Calculated properties

In₂PbCl₂Br₂ (space group C2/m, #12) by MS1 => hole mass (harmonic mean over directions) 0.646 m_e
Cd2Hg2Zn4SeS7 (space group Pm) by M06-SX => calculated smallest direct gap 1.847 eV
Zr2AgNiCu2In2 (space group P-4m2) by optPBE-vdW => formation energy -0.25 eV/atom
NaGaTe₂ (space group P4̄m2, #115), on the lattice of AgGaTe2 by r2SCAN meta-GGA => onset of strong absorption (10 per μm) 2.785 eV, reflectance at 589 nm 23.53 %, refractive index at 589 nm 2.845, extinction coefficient at 589 nm 0.311, refractive index at 193 nm 1.991, extinction coefficient at 193 nm 2.180
BaZnCdGa₂ (space group Imm2, #44) by r2SCAN+SOC => density of states within about 0.2 eV of the Fermi level 0.388 states/eV per atom
Ni4Cd3Al (space group I4/mmm), on the lattice of Pd4Cd3Al by vdW-DF-cx => density of states within about 0.2 eV of the Fermi level 0.582 states/eV per atom
Ir2NiAg3 (space group C2/m) by MACE-MPA-0 (machine-learned potential) => bulk modulus 167 GPa
BaPbAu2As2 (space group P-3m1) by AM05 => density of states within about 0.2 eV of the Fermi level 0.165 states/eV per atom
Mn₃CoNi₄ (space group I4/mmm, #139), on the lattice of Mn3PtNi4 by DFT (PBEsol) => magnetic moment 1.11 μB/atom
AgAuNiSn (space group P3m1, #156), at 10 GPa by AM05 => density of states within about 0.2 eV of the Fermi level 0.378 states/eV per atom
Pb₄HgTe₅ (space group I4/mmm, #139) by vdW-DF-C09 (remark: doubtful: the average over energy may be far from the value at the Fermi level itself, and can even change the other way) => density of states within about 0.2 eV of the Fermi level 0.159 states/eV per atom
C₈H₃₂B₆CrO₂ (space group P2₁/c, #14), at 1.5 GPa by r2SCAN+rVV10 (remark: not the ground state; doubtful: the cells may be in different spin or electronic states, so their differences needn't come from the stated change) => volume 7.5 Å³/atom [measured: C8H32B6CrO2 (P21/c) at ambient pressure: volume = 8.84 Å³/atom (193 K, diffraction)]
Zr3IrCoNiAl3 (space group P-62c) by DFT-LDA => density of states within about 0.4 eV of the Fermi level 0.552 states/eV per atom
InGa4PAs4 (space group R3m) by PET-MAD-S 1.6 (machine-learned potential) => formation energy -0.42 eV/atom
CdSiAs2 (space group Amm2) by HSE06 hybrid DFT (remark: doubtful: it includes the strain energy of another functional's geometry) => energy relative to the I-42d order 163.0 meV/atom
Sr5Bi2OTe (space group P4/mmm) by HSE06 hybrid DFT => formation energy -1.66 eV/atom
C₄H₃OsO₄P (space group Cc, #9) by HSE06+D3 => electron effective mass 3.53 m_e
L12 Fe3Ga (space group Pm-3m), spins up-up-down by DFT (PBEsol) => density of states within about 0.2 eV of the Fermi level 1.210 states/eV per atom, mean Fermi velocity 1.852 10⁵ m/s, spin polarisation near the Fermi level 4.81 %, largest spin moment on one atom 1.872 μB, energy relative to the parallel start 235.0 meV per Fe atom [measured: Fe3Ga (Fm-3m): ordered moment = 2.18 μB (for Fe, 298 K, site D)]
TaPtNi₂ (space group P4/mmm, #123) by OFR2 => calculated band gap 0.00 eV
C₁₈H₁₄N₂S₄ (space group P2₁/c, #14), +0.5% biaxial strain in the (100) plane by PET-OMAD-S+D3(BJ) (machine-learned potential) => volume 10.6 Å³/atom [measured: unstrained C18H14N2S4 (P21/c): volume = 11.28 Å³/atom (295 K, diffraction)]
CAsF₅N₂OTe₂ (space group P2₁/c, #14) by HSE06+D3 => calculated band gap 2.29 eV
Mg₂Cd₃Se₄Te (space group Imm2, #44) by MACE-MPA-0 (machine-learned potential) => shear modulus (Hill average) 14.12 GPa, Young's modulus (Hill average) 37.86 GPa, Poisson's ratio (Hill average) 0.341, longitudinal speed of sound in a polycrystal 3.588 km/s, transverse speed of sound in a polycrystal 1.762 km/s, elastic Debye temperature 189.0 K
MnAu₄Mg₃ (space group I4/mmm, #139), +2.25% biaxial strain in the (001) plane by MS-PBEl => magnetic moment 0.54 μB/atom
MgCd3Zr4Bi4 (space group Amm2) by PET-OMat-S (machine-learned potential) => formation energy -0.23 eV/atom
Be₃Zn₃S₄Te₂ (space group P3m1, #156), +1.5% biaxial strain in the (0001) plane by PET-OMat-S (machine-learned potential) => volume 20.5 Å³/atom
zirconium germanate (space group P4/nbm, #125), -1% biaxial strain in the (001) plane by HSE06 hybrid DFT => electron effective mass 1.05 m_e
zircon-type LuPO4 (space group I41/amd) by r2SCAN meta-GGA => median energy of the optical transitions 12.20 eV
thortveitite (scandium disilicate) by HSE06 hybrid DFT => volume 11.5 Å³/atom [measured: volume = 11.47 Å³/atom (diffraction)]
arsenic(V) oxide (space group P6₃/mmc, #194) by r2SCAN+D3(BJ) => electron effective mass 0.53 m_e
AlNb₄Mo₅ (space group P4/mmm, #123) by r2SCAN meta-GGA => volume 16.5 Å³/atom
rock-salt magnesium sulphide by DFT (PBEsol) => mean electronic relative permittivity 5.479, long-wavelength refractive index (mean over directions) 2.341, birefringence (extraordinary less ordinary index) 0.000 [measured: electronic permittivity = 5.11 (rock-salt), refractive index = 2.268 (at 589 nm, 298 K)]
MgZnMo2P4 (space group P-3m1) by AM05 => volume 15.6 Å³/atom